1. Zr4NbN4 (100) (#87), 7.1 Å slab: vdW-DF3-opt1 density of states N(E) averaged over approximately EF ± 0.2 eV 0.438 states/eV per atom
2. HfTiCoIn (#99): PBEsol density of states N(E) averaged over approximately EF ± 0.2 eV 1.186 states/eV per atom, avg. Fermi velocity vF 1.975 10⁵ m/s, spin polarization near EF 2.49 %, max. atomic spin moment ms 0.694 μ_B
3. Sc3Ir2Zn (#123): SG4 (remark: doubtful) density of states N(E) averaged over approximately EF ± 0.2 eV 0.331 states/eV per atom
4. AgCu2Al (110) (#99), 8.7 Å slab: GAM density of states N(E) averaged over approximately EF ± 0.2 eV 0.357 states/eV per atom
5. Pt3Al2 (P63/mmc), (0001) surface, 6.5 Å film: r2SCAN+SOC (remark: doubtful) density of states N(E) averaged over approximately EF ± 0.2 eV 0.352 states/eV per atom
6. LaRh2SbAs (100) (#129), 8.8 Å slab: vdW-DF-C09 density of states N(E) averaged over approximately EF ± 0.2 eV 0.601 states/eV per atom
7. HfSnSSe3 (#6), freestanding sheet, 2-layer: LDA density of states N(E) averaged over approximately EF ± 0.2 eV 0.233 states/eV per atom
8. VGaO2 (11-20) (#166), 5.5 Å slab: PBEsol density of states N(E) averaged over approximately EF ± 0.2 eV 0.393 states/eV per atom
9. HfZr2C3 (001) (#139), 13.9 Å slab: r2SCAN density of states N(E) averaged over approximately EF ± 0.2 eV 0.121 states/eV per atom
10. MnNi3Ga (001) (#15), 8.2 Å slab: HSE06 density of states N(E) averaged over approximately EF ± 0.2 eV 0.321 states/eV per atom, spin polarization near EF -12.79 %, max. atomic spin moment ms 4.167 μ_B
11. TaPdNiTe3 (P21/m), sheet, 2 layers: r2SCAN+D3(BJ) density of states N(E) averaged over approximately EF ± 0.2 eV 0.342 states/eV per atom
12. InGeTe2 (#166): r2SCAN density of states N(E) averaged over approximately EF ± 0.2 eV 0.387 states/eV per atom, avg. Fermi velocity vF 7.678 10⁵ m/s
13. Ta3W2Mo2 (010) (#2), 11.9 Å slab: rev-vdW-DF2 density of states N(E) averaged over approximately EF ± 0.2 eV 0.803 states/eV per atom
14. HfNi6Ge6 (10-11) (#191), 3.8 Å slab: HSE06 density of states N(E) averaged over approximately EF ± 0.2 eV 0.625 states/eV per atom
15. LaRh2CoGa4 (R-3m): PBEsol density of states N(E) averaged over approximately EF ± 0.2 eV 0.416 states/eV per atom, shear modulus (VRH average) 57.89 GPa, Young's modulus E in the Hill approximation 150.3 GPa, elastic tensor component C11 232.6 GPa, elastic tensor component C12 105.1 GPa, elastic tensor component C13 78.32 GPa
16. MgLaPd2Zn (100) (#119), 4.0 Å slab: HSE06 (remark: doubtful) density of states N(E) averaged over approximately EF ± 0.2 eV 0.377 states/eV per atom
17. 9R Cu (0001), 12.4 Å slab: LDA density of states N(E) averaged over approximately EF ± 0.2 eV 0.321 states/eV per atom
18. Co4PdNi (#38): HISS (remark: doubtful: the run may have ended in a false, metastable or unconverged electronic or spin state) density of states N(E) averaged over approximately EF ± 0.2 eV 0.209 states/eV per atom, spin polarization near EF -6.02 %, max. atomic spin moment ms 2.253 μ_B
19. Fe3Ge (#225): r2SCAN+rVV10 density of states N(E) averaged over approximately EF ± 0.2 eV 0.785 states/eV per atom, avg. Fermi velocity vF 3.624 10⁵ m/s, spin polarization near EF -51.87 %, max. atomic spin moment ms 2.657 μ_B; vs experimental value: Fe3Ge (Pm-3m): ordered moment = 2.2 μB (for Fe, by magnetisation measurements)
20. SrAuZn3 (100) (#107), 4.3 Å slab: PBEsol (remark: doubtful) density of states N(E) averaged over approximately EF ± 0.2 eV 0.396 states/eV per atom
21. Pd4AuSn (010) (#12), 7.9 Å slab: LDA density of states N(E) averaged over approximately EF ± 0.2 eV 0.531 states/eV per atom
22. BaPdGe2 (R-3m), (11-20) surface, 6.4 Å film: HSE06 (remark: doubtful) density of states N(E) averaged over approximately EF ± 0.2 eV 0.339 states/eV per atom
23. Mg5ZnGa4 (110) (#123), 9.3 Å slab: rMS-RPBEl density of states N(E) averaged over approximately EF ± 0.2 eV 0.390 states/eV per atom
24. Nb3N (001) (#62), 8.1 Å slab: vdW-DF-cx density of states N(E) averaged over approximately EF ± 0.2 eV 0.808 states/eV per atom